Within r2SCAN meta-GGA, BaMgCu₂P₂ in P3̄m1, no. 164 (+1% biaxial strain in the (11-20) plane, other dimensions held) is found to have a lowest optical phonon at the zone centre (negative if imaginary) of 83.98 cm⁻¹.

Within DFT (PBEsol), TaRuNiCu in I4̄m2, no. 119 is found to have a lowest optical phonon at the zone centre (negative if imaginary) of 133.9 cm⁻¹, a resistivity from phonons at 300 K (in the basal plane) of 23.86 μΩ cm, a resistivity from phonons at 300 K (along c) of 12.99 μΩ cm, an electron-phonon coupling constant λ of 0.353 and an electrons' mean free path at 300 K of 6.198 nm.

Within DFT-LDA, Rb₂TeO₂F₄ in I4/m, no. 87 (-0.8% uniaxial strain along [001]) is found to have an energy relative to the unstrained cell of 0.906 meV/atom and a uniaxial stress, positive in tension of -0.126 GPa.

Within r2SCAN+D3(BJ), SnTa₂S₄Se₂ in C2/m, no. 12 is found to have a lowest optical phonon at the zone centre (negative if imaginary) of 29.16 cm⁻¹.

Within HSE06 hybrid DFT, MgCN₂ (magnesium cyanamide) in P6₃/mmc, no. 194 (+6.75% shear strain between [1-100] and [0001]) is found to have a calculated smallest direct gap of 5.505 eV.

NiZnGa in Amm2, no. 38 was studied in r2SCAN meta-GGA (remark: without LO-TO splitting), where its highest zone-center phonon frequency equals 298 cm⁻¹.

Within r2SCAN meta-GGA, HfO₂ (hafnia) in P4₂/nmc, no. 137 (at 2.5 GPa) (remark: without LO-TO splitting) is found to have a highest zone-center phonon frequency of 695 cm⁻¹. Experiment gives HfO2 (P21/c) at ambient pressure a highest zone-centre phonon of 773 cm⁻¹ (Raman scattering).

RaSr2Se3 in P-3m1 (-1% biaxial strain in the (11-20) plane) was studied in PET-MAD-S 1.6 (machine-learned potential), where its energy relative to the unstrained cell equals 1.718 meV/atom and its mean in-plane stress, positive in tension equals -0.833 GPa.

Within DFT-LDA, Mo₂SSeTe₂ in R3m, no. 160 is found to have an elastic constant C13 of 20.22 GPa, an elastic constant C33 of 54.54 GPa, an elastic constant C44 of 23.77 GPa and a Poisson's ratio (Hill average) of 0.214.

GaAsTe₂ in R3̄m, no. 166 was studied in DFT (PBEsol), where its volume equals 25 Å³ per atom.

Within DFT (PBEsol), RbAgZnS₂ in C2/c, no. 15 is found to have a formation energy of -0.7 eV per atom.

Within SevenNet-0 (machine-learned potential), WNi₂ in Immm, no. 71 (remark: without LO-TO splitting) is found to have a highest zone-center phonon frequency of 218 cm⁻¹.

Within PET-OMAD-S (machine-learned potential), Cd2Zn5S4Se3 in R3m is found to have a lowest optical phonon at the zone centre (negative if imaginary) of 26.33 cm⁻¹, a mean lattice thermal conductivity at 300 K of 5.425 W/(m K), a lattice thermal conductivity across the c axis at 300 K of 5.826 W/(m K), a lattice thermal conductivity along the c axis at 300 K of 4.624 W/(m K) and a mean lattice thermal conductivity at 300 K with a single isotope of each element of 5.591 W/(m K).

Within r2SCAN meta-GGA, K₂RuO₂Cl₄ in I4/mmm, no. 139 is found to have a volume of 24 Å³ per atom.

Sr₂Lu₂Cu₂Se₃S₃ in Cm, no. 8 was studied in HSE06 hybrid DFT, where its highest zone-centre vibration of the computed cell equals 280.6 cm⁻¹ and its energy of mixing from SrLuCuSe3 and SrLuCuS3 in the Cmcm structure equals 3.490 meV/atom.

Within TPSS, HfTeCl₂ in R3m, no. 160 is found to have a mean electron effective mass of 0.62 electron masses.

Y₂AlInO₆ in Cm, no. 8 (-3% biaxial strain in the (100) plane) was studied in vdW-DF2, where its calculated smallest direct gap equals 3.084 eV.

Hg₃Se₂Te in P3m1, no. 156 (on the lattice of Cd3Se2Te) was studied in rVV10, where its calculated band gap equals 0.0 eV.

Within DFT (PBEsol), Ti2NbPd in Cmmm (remark: doubtful: it relaxed to a cell whose proportions differ from the given one's by over 8%) is found to have a density of states within about 0.4 eV of the Fermi level of 0.971 states/eV per atom.

Within DFT (PBEsol), Ga₂AlAs₃ in P6₃mc, no. 186 is found to have a lowest optical phonon at the zone centre (negative if imaginary) of 36.37 cm⁻¹, a mean lattice thermal conductivity at 300 K of 28.06 W/(m K), a lattice thermal conductivity across the c axis at 300 K of 31.70 W/(m K), a lattice thermal conductivity along the c axis at 300 K of 20.77 W/(m K) and a mean lattice thermal conductivity at 300 K with a single isotope of each element of 28.43 W/(m K).

Within r2SCAN+rVV10, BaAlSiN₃ in P2₁, no. 4 is found to have a volume of 13 Å³ per atom.

ScGaZnO₄ in R3m, no. 160 (+1.5% biaxial strain in the (0001) plane, other dimensions held) was studied in r2SCAN meta-GGA, where its static dielectric constant equals 16.

Within HSE06 hybrid DFT, Mg₆SeSTe₄ in C2/m, no. 12 is found to have a formation energy of -1.1 eV per atom.

Cd₃AsClI₂ in Pm, no. 6 (on the lattice of Cd3SbClI2) was studied in MACE-MPA-0 (machine-learned potential), where its lowest optical phonon at the zone centre (negative if imaginary) equals -30.05 cm⁻¹.